At the DFT-PBE level, Ti3ScN4 (Cmmm, No. 65) shows a D(E) averaged from about 0.2 eV below to about 0.2 eV above EF of 0.378 states/eV per atom. According to DFT-PBEsol, Ga8P7As (R3, No. 146) (-2% equibiaxial strain in (0001)) has a lattice strain perpendicular to the (0001) planes of 1.099 %. According to DFT-PBE, a sheet of NbOSe (remark: doubtful) has a WF of 5.5 eV. According to MACE-MPA-0 (machine-learned potential), MoAgO3 (Pm-3m, No. 221) has a polycrystalline shear modulus in the Voigt-Reuss-Hill approximation of 57.32 GPa, an E_Hill of 154.8 GPa, an elastic constant C11 of 265.4 GPa, an elastic constant C12 of 125.9 GPa and an elastic constant C44 of 50.26 GPa. According to DFT-PBEsol, NiPdSi2 (Pmm2, No. 25) (under uniaxial strain of -2.25% in the [001] direction) has a D(E) averaged from about 0.4 eV below to about 0.4 eV above EF of 0.271 states/eV per atom, a strain energy of 5.775 meV atom⁻¹ and a uniaxial stress (+ tensile, − compressive) of -6.739 GPa. At the DFT-PBE level, cobalt chromate (Cmcm, No. 63) shows a lattice constant a of 5.563 Å, a cell parameter along the b axis of 8.303 Å, a c-axis lattice parameter of 6.139 Å, a theoretical density of 4.098 g/cm³, a mean distance to the closest neighbouring atom of 1.721 Å and a shortest center-to-vertex distance in the Cr coordination polyhedron of 1.636 Å. As measured, it has a = 5.524, b = 8.308 Å (powder, X-ray diffraction, on the paper's own axes). As measured, CoCrO4 (phase not stated) has a density of 4 g/cm³ (298 K). According to DFT-PBE, W2MoO9 (P4/mmm) (at 2.5 GPa) has a cell volume per atom of 14 Å³/atom. According to DFT-PBEsol, GeSi2N4 (P21/m) (-0.8% uniaxial strain along [010]) has a strain energy of 1.011 meV atom⁻¹ and a uniaxial stress (+ tensile, − compressive) of -3.701 GPa. According to DFT-PBE, AlGaAsSb (P3m1, No. 156) has an incompressibility of 52 GPa. According to PBE+U, ZrTiO4 (Cmmm, No. 65) has a cell volume per atom of 12 Å³/atom. At the GFN1-xTB (tight binding) level, InGaN2 (P3m1) (+3% biaxial strain in the (11-20) plane) shows a cell volume per atom of 15 Å³/atom. At the DFT-PBEsol level, Zn3SSe2 (P3m1, No. 156) (under uniaxial strain of -0.5% in the [1-100] direction) shows a frequency of the lowest Γ-point optical mode (negative values denote imaginary frequencies) of 47.10 cm^-1, an average high-frequency dielectric constant of 6.975 and a long-wavelength refractive index n∞ averaged over polarisation directions of 2.641. At the PBE+D3(BJ) level, W4Se5Te3 (P3m1, No. 156) (under uniaxial strain of -2.25% in the [1-100] direction) shows a cell volume per atom of 21 Å³/atom. At the DFT (r2SCAN) level, a nanosheet of germanium selenide (in-plane uniaxial ε = -1%, ⊥ shortest lattice translation) shows an electron affinity of 3.3 eV. According to DFT-PBEsol, NaSb (Fd-3m, No. 227) has a heat of formation of -0.2 eV per atom. Experiment gives NaSb (P21/c) a formation enthalpy of -66.11 kJ/mol (selected value of Hultgren et al.). According to HSE06@PBE, AlCdLuC2 (P-4m2, No. 115) has a computed energy band gap of 1.2 eV. At the DFT (r2SCAN) level, RuTiPb2O6 (Pmm2, No. 25) (+1.6% (001) biaxial strain, out-of-plane dimension fixed) shows a largest local spin magnetic moment μ_spin of 1.091 Bohr magnetons. According to rev-vdW-DF2, InBN2 (P-6m2) has a theoretical density of 4.186 g/cm³, a mean distance to the closest neighbouring atom of 1.872 Å, a lattice constant a of 3.243 Å, a c-axis lattice parameter of 6.693 Å and a ⟨d⟩ from the In site to its 3 NNs of 1.872 Å. At the r2SCAN+D3(BJ) level, Ti2AlCuO6 (R3, No. 146) (+2.4% equibiaxial strain in (0001)) shows a computed energy band gap of 1.1 eV. At the PET-OMat-S (machine-learned potential) level, W3MoO12 (Cmmm) (+4.5% shear strain between [001] and [100]) shows a strain energy of 6.504 meV atom⁻¹ and a τ_shear of 3.075 GPa. At the DFT (r2SCAN) level, SnTiSr2O6 (Amm2, No. 38) shows a hole conductivity effective mass (directional harmonic mean) of 1.194 m₀. According to PET-OMat-S (machine-learned potential), PtCsRbI6 (F-43m, No. 216) has an incompressibility of 9 GPa. According to PET-OMAD-S (machine-learned potential), GaInB2N4 (R3m, No. 160) (remark: without LO-TO splitting) has a highest optical phonon frequency at Γ of 1154 cm^-1. At the PET-OMat-S (machine-learned potential) level, Cs2PbZnBr6 (P4/mmm) (at 1.5 GPa) shows a cell volume per atom of 35 Å³/atom.